DFT results

| Formula | Space group | System | Method | Remark | Highest Γ-point phonon frequency [cm^-1] | experiment |
|---|---|---|---|---|---|---|
| Ag2Cu2Zn | R-3m | - | DFT-PBEsol | without LO-TO splitting | 229 | - |
| Ru5Ni2Ge4 | P3m1 | - | MACE-MPA-0 (machine-learned potential) | without LO-TO splitting | 259 | - |
| Cu2CdGeS3Se | Cm | - | DFT-PBEsol | without LO-TO splitting | 359 | - |
| C9H5F3MoO3 | P1 | at 4 GPa | PET-OMat-S+D3(BJ) (machine-learned potential) | without LO-TO splitting | 3250 | C9H5F3MoO3 (P1) at ambient pressure: highest zone-centre phonon 3126 cm⁻¹ (ATR infrared spectroscopy) |
| TiS2Br2 | C2/m | - | PET-OMAD-S+D3(BJ) (machine-learned potential) | without LO-TO splitting | 563 | - |
| FeCo2PdNi4 | P-4m2 | - | EAM (force field) | without LO-TO splitting | 299 | - |
| Pb6CdTe7 | I4/mmm | - | GFN1-xTB (tight binding) | without LO-TO splitting | 150 | - |
| AgInBi | R3m | - | PET-OMAD-S (machine-learned potential) | without LO-TO splitting | 133 | - |
| hexagonal close-packed Ni | - | - | SevenNet-l3i5 (machine-learned potential) | without LO-TO splitting | 293 | - |
| CuRuFeAl | F-43m | - | DFT-PBEsol | without LO-TO splitting | 336 | - |
| ZnSiPAs | Cc | - | MACE-MPA-0 (machine-learned potential) | without LO-TO splitting | 438 | - |
| BaCuO2 | Cmmm | - | DFT-PBEsol | without LO-TO splitting | 521 | - |
| Al5GaN5As | P1 | - | PET-OMAD-S+D3(BJ) (machine-learned potential) | without LO-TO splitting | 694 | - |
| FeGa | Pm-3m | - | rev-vdW-DF2 | without LO-TO splitting | 256 | - |
| Ta5W3 | Im-3m | - | DFT-HSE06 | without LO-TO splitting | 196 | - |
| NaAg3HfTe4 | P-43m | - | SevenNet-l3i5 (machine-learned potential) | without LO-TO splitting | 185 | - |
| Cd4ZnS4Se | R3m | - | SevenNet-0 (machine-learned potential) | without LO-TO splitting | 285 | - |
| CoCu3 | Cmmm | - | EAM (force field) | without LO-TO splitting | 291 | - |
| Na6PO5Br | F-43m | - | MACE-MPA-0 (machine-learned potential) | without LO-TO splitting | 941 | - |
| Mg4CdHgBe2Se8 | Pm | - | PET-MAD-S 1.6 (machine-learned potential) | without LO-TO splitting | 529 | - |
| SrMg2Te3 | P-3m1 | - | PET-OMat-S (machine-learned potential) | without LO-TO splitting | 248 | - |
| Sb6MoO12 | R-3 | - | PET-OMAD-S (machine-learned potential) | without LO-TO splitting | 804 | - |
| La6Sb3PSe2 | C2/m | - | MACE-MPA-0 (machine-learned potential) | without LO-TO splitting | 206 | - |
| InScSe2 | P4/mmm | - | optPBE-vdW | without LO-TO splitting | 149 | - |